* NaLiFe4O6 [P-3m1]: MACE-MPA-0 (machine-learned potential) bulk elastic modulus 130 GPa
* ZrNiGe [F-43m], on the lattice of TiNiGe: GGA-PBE bulk elastic modulus 225 GPa
* CdCl$_{2}$ (cadmium chloride) [R$\bar{3}$m, No. 166]: PBE+D3(BJ) bulk elastic modulus 22 GPa
* Fe3Au [Pm-3m]: r²SCAN bulk elastic modulus 159 GPa
* InS (indium monosulfide) [P6$_{3}$/mmc, No. 194]: PET-OMat-S+D3(BJ) (machine-learned potential) bulk elastic modulus 31 GPa
* Nb (niobium): GGA-PBEsol bulk elastic modulus 181 GPa [measured: bulk modulus 169 GPa (bcc)]
* Ru$_{5}$Ni$_{3}$Ag$_{2}$ [Cmmm, No. 65]: PET-OMat-S (machine-learned potential) bulk elastic modulus 203 GPa
* Te (tellurium) [Pm$\bar{3}$m, No. 221]: LDA bulk elastic modulus 59 GPa [measured: Te (hexagonal, P3121): bulk modulus 23.02 GPa]
* IrRu$_{3}$O$_{8}$ [Cmmm, No. 65]: GFN1-xTB (tight binding) bulk elastic modulus 172 GPa
* FeCo$_{2}$Ni$_{4}$Au [Pmm2, No. 25]: MACE-MPA-0 (machine-learned potential) bulk elastic modulus 188 GPa
* YGaAl4N6 [Cm]: PET-MAD-S 1.6 (machine-learned potential) bulk elastic modulus 180 GPa
* NaLiHgTe$_{2}$ [P$\bar{4}$m2, No. 115]: AM05 bulk elastic modulus 33 GPa
* zinc blende boron phosphide: GGA-PBE bulk elastic modulus 163 GPa [measured: bulk modulus 174 GPa (diamond-like)]
* Ni3Au [R-3m]: EAM (force field) bulk elastic modulus 132 GPa
* Sb$_{2}$Te$_{3}$ (antimony(III) telluride) [R$\bar{3}$m, No. 166]: PBE+D3(BJ) bulk elastic modulus 41 GPa [measured: bulk modulus 40 GPa (equation of state with B' = 4.0)]
* B1 indium nitride: GFN1-xTB (tight binding) bulk elastic modulus 125 GPa [measured: bulk modulus 170 GPa]